First-principles data

## L10 CoNi
DFT-PBEsol results
net moment: 1.13 μB/atom
observed: CoNi (alloy, Fm-3m): saturation moment per atom = 1.235 μB (magnetic induction)